First-principles data

formula & space group & case & method & remark & result & experiment \\
\hline
tetragonal BeTe$_2$Zn & No. 115 & - & G0W0 with spin-orbit coupling & - & computed band gap 2.7 eV & - \\
trigonal tin ditelluride (SnTe$_2$) & No. 164 & - & r2SCAN+rVV10 & - & net magnetic moment 0.0 μB/atom & - \\
monoclinic AgInMgSe$_3$ & No. 8 & - & r2SCAN+rVV10 & - & lattice thermal conductivity along a at 300 K by the Boltzmann equation in r2SCAN 1.06 W/(m K); lattice thermal conductivity along b at 300 K by the Boltzmann equation in r2SCAN 1.52 W/(m K); lattice thermal conductivity along c at 300 K by the Boltzmann equation in r2SCAN 0.98 W/(m K); free path beyond which half of the heat is carried at 300 K by the Boltzmann equation in r2SCAN 16.0 nm; mean lattice thermal conductivity with one isotope of each element at 300 K by the Boltzmann equation in r2SCAN 1.20 W/(m K); share of the heat-carrying phonons' scattering that is by four-phonon collisions at 300 K by the Boltzmann equation in r2SCAN 37.0 % & - \\
trigonal barium manganese arsenide (BaMn$_2$As$_2$) & No. 164 & - & DFT-HSE06 & - & computed least direct gap 1.72 eV; computed band gap with spin-orbit coupling 0.77 eV & BaMn2As2 (I4/mmm): band gap 0.86 eV (single crystal, infrared transmission) \\
monoclinic ZrO2 & P21/c & - & derived from AMSET without the carriers' screening of phonons (r2SCAN's bands fitted to HSE06's, with spin-orbit coupling), and from the phonons' Boltzmann equation (r2SCAN) & - & peak figure of merit with electrons at 900 K for the lattice scaled from 300 K 0.098 & - \\
orthorhombic GaS$_2$Tm$_4$ & No. 63 & - & DFT-r2SCAN & - & density 8.51 g/cm³; energy above competing phases 4 meV/atom; states at Fermi level 0.53 per eV per atom & - \\
monoclinic Cu$_2$Se$_2$SiTe$_2$Zn & No. 5 & - & DFT-HSE06 & - & formation energy -0.4 eV/atom & - \\
tetragonal InSbSn$_2$ & No. 122 & - & r2SCAN+rVV10 & - & shear modulus 21 GPa; Young's modulus 54 GPa & - \\
Sc3Te2Se & C2/m & - & DFT-r2SCAN & - & width of the hyperbolic range of photon energy 0.00 eV; chroma C* 17; lightness L* 54; redness a* 16; yellowness b* -4; least plasma energy over polarisations 1.38 eV & - \\
tetragonal Au$_2$O$_4$Sr & No. 88 & - & DFT-HSE06 & - & computed least direct gap 3.27 eV; computed band gap with spin-orbit coupling 3.14 eV & - \\
4H-zinc(II) sulfide & - & - & r2SCAN+rVV10 & - & computed least direct gap 2.74 eV & band gap 3.85 eV (4H) \\
SnTe & Pnma & - & HSE06 with spin-orbit coupling & - & excess of the least direct gap over the band gap by HSE06 with spin-orbit coupling 0.43 eV; narrowing of HSE06's band gap by spin-orbit coupling 0.10 eV & - \\
tetragonal BeS$_4$Zn$_3$ & No. 121 & temperature: 300, grain: 20 & DFT-r2SCAN & - & lattice thermal conductivity in its best direction at 300 K by the Boltzmann equation in r2SCAN 19.57 W/(m K); mean lattice thermal conductivity with one isotope of each element at 300 K by the Boltzmann equation in r2SCAN 20.01 W/(m K); share of the heat-carrying phonons' scattering that is by four-phonon collisions at 300 K by the Boltzmann equation in r2SCAN 9.7 %; free path beyond which half of the heat is carried at 300 K by the Boltzmann equation in r2SCAN 241.0 nm; lattice thermal conductivity along a at 300 K by the Boltzmann equation in r2SCAN 18.43 W/(m K); lattice thermal conductivity along b at 300 K by the Boltzmann equation in r2SCAN 18.43 W/(m K) & - \\
cubic neodymium hexaboride (NdB$_6$) & No. 221 & (111) surface plane & DFT-r2SCAN & - & work function 4.0 eV & NdB6 (Pm-3m): work function 3.31 eV (thermionic) \\
orthorhombic ClHNPr & No. 62 & - & rev-vdW-DF2 & 4f moments left out & net magnetic moment 0.0 μB/atom & - \\
epsilon-vanadium oxyphosphate & No. 9 & - & DFT-r2SCAN & - & computed band gap 2.0 eV & - \\